Computed values

- cubic RuGaGe in F-43m, No. 216: r2SCAN+rVV10 volume 16.5 Å³ per atom
- In2Ga3As4Sb in R3m, -1% biaxial strain in the (0001) plane: r²SCAN volume 25.9 Å³ per atom
- tetragonal Hg2GeSiAs4 in I-4, No. 82, -1% uniaxial strain along [001]: B1WC volume 24.0 Å³ per atom
- cubic PdSnSb in F-43m, No. 216: PET-OMat-S (machine-learned potential) volume 23.9 Å³ per atom
- tetragonal Y2NBi in P4/nmm, No. 129, +2% biaxial strain in the (110) plane: HSE12+SOC volume 24.0 Å³ per atom
- tetragonal Cu2SiO4 in I-42d, No. 122, +0.8% biaxial strain in the (001) plane: r2SCAN+D4 volume 11.2 Å³ per atom
- tetragonal Ru2GeGa in P4/mmm, No. 123: r²SCAN volume 13.5 Å³ per atom
- orthorhombic lithium zirconate in Cmmm, No. 65: rigid-ion Morse (force field) volume 11.0 Å³ per atom
- HfNb5 in C2/m: GGA-PBEsol volume 18.1 Å³ per atom
- monoclinic BaGe2P2 in C2/m, No. 12: SCAN+rVV10 volume 23.2 Å³ per atom; vs lab value: BaGe2P2 (P42mc): volume = 24.66 Å³/atom (diffraction)
- tetragonal GeSi7 in P-4m2, No. 115: LDA volume 20.0 Å³ per atom
- trigonal NaScTe2 in P-3m1, No. 164: PET-OMAD-S (machine-learned potential) volume 28.1 Å³ per atom
- monoclinic MgCu2SnSe3Te in Cm, No. 8: r2SCAN+SOC volume 25.4 Å³ per atom
- hexagonal K2Ag2SeTe in P-6m2, No. 187: GGA-PBEsol volume 28.8 Å³ per atom
- tetragonal MgHgZn2Se4 in P-4m2, No. 115, -4.5% biaxial strain in the (001) plane: PBEsol+D3(BJ) volume 23.3 Å³ per atom
- tetragonal CaZnGa3 in I-4m2, No. 119: AM05 volume 18.8 Å³ per atom
- ilmenite-type ZnGeO3 in R-3: GGA-PBEsol volume 9.9 Å³ per atom
- tetragonal TiMoCN in P4mm, No. 99: r²SCAN volume 10.0 Å³ per atom
- orthorhombic NbTa2Ru3 in Cmmm, No. 65: r2SCAN+rVV10 volume 15.8 Å³ per atom
- rhombohedral cesium hexafluoroosmate(V) in R-3m, No. 166: SevenNet-l3i5 (machine-learned potential) volume 19.2 Å³ per atom
- orthorhombic tellurium dioxide in Fdd2, No. 43, +1% biaxial strain in the (001) plane: r2SCAN+rVV10 volume 15.5 Å³ per atom; vs lab value: unstrained TeO2 (P41212): volume = 14.66 Å³/atom (diffraction)
- orthorhombic calcium hexafluorozirconate in Cmme, No. 67: r²SCAN volume 12.8 Å³ per atom
- rhombohedral In3Al2As5 in R3m, No. 160, at 4 GPa: LDA volume 24.1 Å³ per atom
- tetragonal Ag9Li in P4/mmm, No. 123: HSE06 (remark: doubtful: it relaxed to a cell whose proportions differ from the given one's by over 8%) volume 17.4 Å³ per atom
- Y2ZnCo3 in R-3m: MS1 (remark: doubtful: it relaxed to a cell whose proportions differ from the given one's by over 8%) volume 16.7 Å³ per atom
- tetragonal HfZrTa2Si2 in I4mm, No. 107: HSE06 volume 17.9 Å³ per atom
- rhombohedral Al2B5N6P in R3m, No. 160, +1.5% biaxial strain in the (0001) plane: PET-OMat-S (machine-learned potential) volume 8.3 Å³ per atom
- tetragonal TiGe in P4/mmm, No. 123: LDA volume 14.9 Å³ per atom
- LaNiCu2 in R3m: PET-OMat-S (machine-learned potential) volume 18.2 Å³ per atom
- tetragonal Ti7Mo in P4/mmm, No. 123: MS-B86bl volume 16.9 Å³ per atom
- rhombohedral SrMgInZn in R3m, No. 160: HSE06 volume 28.2 Å³ per atom
- trigonal PtRh2 in P-3m1, No. 164: r²SCAN volume 14.3 Å³ per atom